P4O10 [I-43m] by r2SCAN+D4 → computed minimum direct energy gap 6.78 eV
Sr2PCl [C2/m] by r2SCAN → theoretical density 3.37 g/cm³, formation energy ΔE_cp relative to the most competing phases -43 meV atom⁻¹, crystal binding energy relative to isolated atoms 4.02 eV atom⁻¹
cubic rubidium selenide by r2SCAN+rVV10 → mean atomic volume 42 Å³/atom; vs observed: volume 42.97 Å³/atom (diffraction)
RbTlBr3 [C2/m] by r2SCAN → enthalpy of formation -1.2 eV atom⁻¹
BiInO3 [Pna21] by r2SCAN → r2SCAN electronic dielectric constant 5.44
calcite lutetium borate by PBEsol ΔSCF, scaled to measurement → predicted lowest Ce³⁺ 4f → 5d excitation energy 3.74 eV
BPO4 [P-43n] by r2SCAN → mean atomic volume 13 Å³/atom; vs observed: BPO4 (P3121): volume 9.48 Å³/atom (diffraction)
HgSiTe3 [C2/m] by vdW-DF3-opt2 → net magnetization 0.0 μ_B/atom
U4Ge2C3 [P4/mmm] by PBE → mean atomic volume 17 Å³/atom
Li2Mg2W2O9 [P-3c1] by DD-r2SCANH with spin-orbit coupling → E_g^dir − E_g (DD-r2SCANH) 0.07 eV
NaYSi2O4(OH)4 [P1] by r2SCAN+rVV10 → enthalpy of formation -2.4 eV atom⁻¹
Ni2Ga2O5 [C2/m] by r2SCAN+U → computed band gap E_g 2.0 eV
cesium hexafluorozirconate [P-3m1], element: Cs by r2SCAN → average screening contribution to the Cs 3d5/2 shift 1.93 eV
Sr2FeInO5 [Ima2] by BEEF-vdW → enthalpy of formation -2.1 eV atom⁻¹
HfO2 [P42/nmc] by PBE → mean atomic volume 11 Å³/atom; vs observed: HfO2 (P21/c): volume 11.53 Å³/atom (diffraction)
MnIrSn [P4/nmm] by a learned potential, on a structure that the potential relaxed and DFT didn't → MLIP-relaxed volume (no DFT relaxation) 18.02 Å³/atom, formation energy from a machine-learning potential on its own relaxed structure without DFT relaxation -0.239 eV atom⁻¹, energy relative to competing phases from a machine-learning potential, on a geometry optimized with the potential but not with DFT 43 meV atom⁻¹; vs observed: MnIrSn (F-43m): volume 19.69 Å³/atom (diffraction)
beryllium carbonate [Ama2] by G0W0 with the Bethe-Salpeter equation (from r2SCAN) → lowest direct exciton energy (G0W0+BSE) 6.97 eV, computed electron–hole binding energy counted in the optical gap E_opt 3.47 eV
lithium perchlorate [I-42m] by r2SCAN+rVV10 → theoretical density 2.62 g/cm³, formation energy ΔE_cp relative to the most competing phases 74 meV atom⁻¹, crystal binding energy relative to isolated atoms 3.07 eV atom⁻¹; vs observed: LiClO4 (orthorhombic, Pnma): density 2.428 g/cm³
UCo [I213] by PBE (remark: metallic, and in good metals electrons carry most of the heat) → Debye-averaged speed of sound 2.13 km/s, maximum sound velocity over all directions 4.67 km/s, minimum sound velocity over all directions 1.54 km/s, Z_ac (polycrystalline) 65.1 MRayl, Cahill–Watson–Pohl κ_L,min at room temperature 0.67 W/m-K
RbXeF3 [P63/mmc] by r2SCAN → enthalpy of formation -1.4 eV atom⁻¹
Li5Ca3MnN6 [Pnma] by r2SCAN → enthalpy of formation -0.6 eV atom⁻¹
MnNi6BeTe [Amm2] by r2SCAN+rVV10 → theoretical density 7.95 g/cm³, formation energy ΔE_cp relative to the most competing phases 61 meV atom⁻¹, crystal binding energy relative to isolated atoms 4.55 eV atom⁻¹, Fermi-level density of states 0.59 per eV per atom
TlCuMn3S4 [Cmme] by r2SCAN → theoretical density 4.43 g/cm³, formation energy ΔE_cp relative to the most competing phases 60 meV atom⁻¹, crystal binding energy relative to isolated atoms 3.87 eV atom⁻¹
RbNbI3 [P63/mmc] by r2SCAN+rVV10 → net magnetization 0.0 μ_B/atom
SrSe11O23 [P1] by r2SCAN+rVV10 → mean atomic volume 15 Å³/atom
tungsten trioxide [P21/c] by r2SCAN+D4 → mean atomic volume 13 Å³/atom; vs observed: WO3 (P4/nmm): volume 13.83 Å³/atom (diffraction)
Na4CO4 [I-42m] by HSE06 → computed band gap E_g 4.1 eV
Sr2CaWO6 [Imm2] by HSE06 → computed minimum direct energy gap 4.35 eV; vs observed: Sr2CaWO6 (double perovskite, P21/c): band gap 3.51 eV (powder, optical gap quoted from earlier work)
alpha-tin monoxide by PBE → theoretical density 5.90 g/cm³, formation energy ΔE_cp relative to the most competing phases -13 meV atom⁻¹, crystal binding energy relative to isolated atoms 4.41 eV atom⁻¹; vs observed: density 6.446 g/cm³ (tetragonal, 273 K), cohesive energy 837.1 kJ/mol (standard enthalpy of atomisation at 298 K)
ordered Rb0.5Na0.5RuO3 [R3] by r2SCAN → theoretical density 4.14 g/cm³, formation energy ΔE_cp relative to the most competing phases 11 meV atom⁻¹, crystal binding energy relative to isolated atoms 4.54 eV atom⁻¹
Ta3Co2Ni4Ga3 [I4/mmm] by r2SCAN → mean atomic volume 13 Å³/atom
BaMo3Te3 [P63/m] by r2SCAN → enthalpy of formation -0.7 eV atom⁻¹